DFT results

1. CdZn$_3$Se$_2$Te$_2$ (R3m, rhombohedral): HSE06 cell volume per atom 27.5 Å³ per atom
2. In$_4$As$_2$PSb (I$\bar{4}$, tetragonal): r2SCAN+D4 cell volume per atom 29.0 Å³ per atom
3. GaAlBAs$_3$ (P3m1, trigonal), at 7.5 GPa: PBEsol cell volume per atom 18.2 Å³ per atom
4. Ag4Cu4BiSb3 (P-43m): HSE06 cell volume per atom 20.1 Å³ per atom
5. LaCo$_2$In$_2$B (P4/mmm, tetragonal): r2SCAN cell volume per atom 17.4 Å³ per atom
6. InGeAlTe3 (P3m1): SevenNet-0 (machine-learned potential) cell volume per atom 29.5 Å³ per atom
7. KZnAs (P$\bar{6}$m2, hexagonal): PBEsol+D3(BJ) cell volume per atom 24.5 Å³ per atom [measured: KZnAs (P63/mmc): volume 26.43 Å³/atom (diffraction)]
8. ordered Ag$_2$Te$_{0.5}$Se$_{0.5}$ (P2$_1$, monoclinic): PET-OMAD-S+D3(BJ) (machine-learned potential) (remark: doubtful: it relaxed to a cell whose proportions differ from the given one's by over 8%) cell volume per atom 19.2 Å³ per atom